DFT results

compound, space group, case, method, remark, result, experiment
InWO3, Pm-3m, "+1.5% [001] uniaxial strain, lateral dimensions fixed", PET-OMat-S (machine-learned potential), -, lowest optical phonon at the zone centre (negative if imaginary) 84.71 cm⁻¹, -
SbBN2, R3m, -, PET-OMAD-S (machine-learned potential), -, volume 11 Å³/atom, -
InBPSb, Pmm2, -, PBE, -, density of states within about 0.2 eV of the Fermi level 0.448 states/eV per atom; mean Fermi velocity 6.652 10⁵ m/s, -
PtPdSi2, P21/m, -, r2SCAN, -, energy of formation -0.6 eV/atom, -
NiSi, Pmmn, -, PBE, -, density 6.162 g/cm³; mean distance to the nearest neighbour 2.356 Å; lattice constant a 3.006 Å; lattice constant b 3.296 Å; lattice constant c 4.719 Å; shortest distance from Ni to another atom 2.356 Å, "a = 3.027 Å (powder XRD, on the paper's own axes); NiSi (Pnma): density = 5.99 g/cm³"
ordered Mg0.25Zn0.75S0.5Se0.5, P3m1, -, optB88-vdW, -, computed smallest direct gap 1.789 eV, -
α′-Ag3In, -, +1% biaxial strain parallel to (110), PBEsol, -, volume 18 Å³/atom, unstrained Ag3In (Pm-3m): volume = 17.79 Å³/atom (diffraction)
TiMn5Sn2, Amm2, -1.5% biaxial strain in the (100) plane, PET-OMat-S (machine-learned potential), -, volume 14 Å³/atom, -
Au2HgSn, P-6m2, at p = 0.5 GPa, LDA, -, volume 22 Å³/atom, -
TiMnFe4, P-6m2, -, PBE, doubtful, volume 12 Å³/atom, -
LuGaPb, Imma, -, MACE-MPA-0 (machine-learned potential), -, energy of formation -0.2 eV/atom, -
ordered Ge0.5625Si0.4375, P3m1, +1% biaxial strain parallel to (10-10), PBE, -, lattice constant c 26.27 Å; density 3.924 g/cm³; mean distance to the nearest neighbour 2.422 Å; shortest distance from Si to its first shell of neighbours 2.373 Å; longest distance from Si to its first shell of neighbours 2.465 Å; strain normal to the (10-10) plane -0.406 %, -